Sn3Ge4S3Se4 (R3m) by SevenNet-l3i5 (machine-learned potential) → atomic volume 24.6 A^3/atom
Mg2AuN (R3m) by PET-OMAD-S (machine-learned potential) → atomic volume 14.2 A^3/atom
Sr2PbS3 (P-3m1) by r2SCAN+SOC → atomic volume 27.4 A^3/atom
MgCd4O5 (I4/m), -1% (100) biaxial strain by SevenNet-0 (machine-learned potential) → atomic volume 12.8 A^3/atom
InGa2Sb3 (Pmm2) by PET-MAD-S 1.6 (machine-learned potential) → atomic volume 30.9 A^3/atom
AlB2PAs2 (Imm2), +1.2% [010] uniaxial strain by r2SCAN → atomic volume 15.9 A^3/atom
FrGaTe2 (P6_3/mmc) by LDA → atomic volume 32.6 A^3/atom
Ba4AsSe2I (P2/m) by r2SCAN → atomic volume 39.0 A^3/atom
HfAs (R3m) by HSE06 → atomic volume 19.7 A^3/atom
GaAl2P2Sb (I-4m2), at 2 GPa by SCAN → atomic volume 22.5 A^3/atom
Ti4ZrN4 (I4/m) by HSE06 → atomic volume 10.9 A^3/atom
TiSnSeTe3 (P3m1) by r2SCAN+rVV10 → atomic volume 28.1 A^3/atom
HgPb3Se3Te (R3m), P = 2 GPa by B1WC → atomic volume 25.8 A^3/atom
germanium oxide (I4_1/amd) by PBEsol → atomic volume 10.5 A^3/atom [observed: GeO2 (P42/mnm): volume = 9.21 Å³/atom (diffraction)]
KIn2ClBr2 (I4/mmm) by HSE06 → atomic volume 36.1 A^3/atom
2H-SiC (P63mc), +2.4% biaxial strain in the (11-20) plane by WC → atomic volume 11.0 A^3/atom [observed: unstrained SiC (P63mc): volume = 10.34 Å³/atom (diffraction)]
rhombohedral lanthanum aluminum oxide, -1.5% (0001) biaxial strain by vdW-DF-cx → atomic volume 10.6 A^3/atom [observed: unstrained LaAlO3 (R-3c): volume = 10.85 Å³/atom (diffraction)]
Ti4PtCu (P4/mmm) by HSE06 → atomic volume 15.6 A^3/atom
L12 PtNi3 (Pm-3m) by rev-vdW-DF2 → atomic volume 12.0 A^3/atom
NbMoN (P4/nmm) by BLYP → atomic volume 13.1 A^3/atom
cubic perovskite BaMoO3, -1% [111] uniaxial strain by PET-OMAD-S (machine-learned potential) → atomic volume 12.9 A^3/atom
HfV2C2 (R-3m) by AM05 → atomic volume 11.3 A^3/atom
HfTiGe (Ima2) by HSE12s → atomic volume 17.7 A^3/atom
beta-gallia (C2/m), -2% [010] uniaxial strain by WC → atomic volume 10.6 A^3/atom [observed: unstrained Ga2O3 (C2/m): volume = 10.44 Å³/atom (273 K, diffraction)]
LiNbS3 (Amm2) by PET-OMAD-S (machine-learned potential) → atomic volume 22.7 A^3/atom
YCu2Pb (Fm-3m) by PBEsol → atomic volume 18.4 A^3/atom
InAlO3 (R3m) by r2SCAN → atomic volume 10.9 A^3/atom
Sn2SeS3 (R-3m) by SCAN+rVV10 → atomic volume 24.1 A^3/atom
Cs2TiBr4Cl2 (I4/mmm) by PBEsol → atomic volume 32.2 A^3/atom
MgLa2 (I4/mmm) by r2SCAN → atomic volume 33.2 A^3/atom
AlCl2I (C2/m) by HSE06+D3 (remark: doubtful: it relaxed to a cell whose proportions differ from the given one's by over 8%) → atomic volume 37.0 A^3/atom
In2Ga2SbAs3 (Cm) by PBEsol → atomic volume 26.8 A^3/atom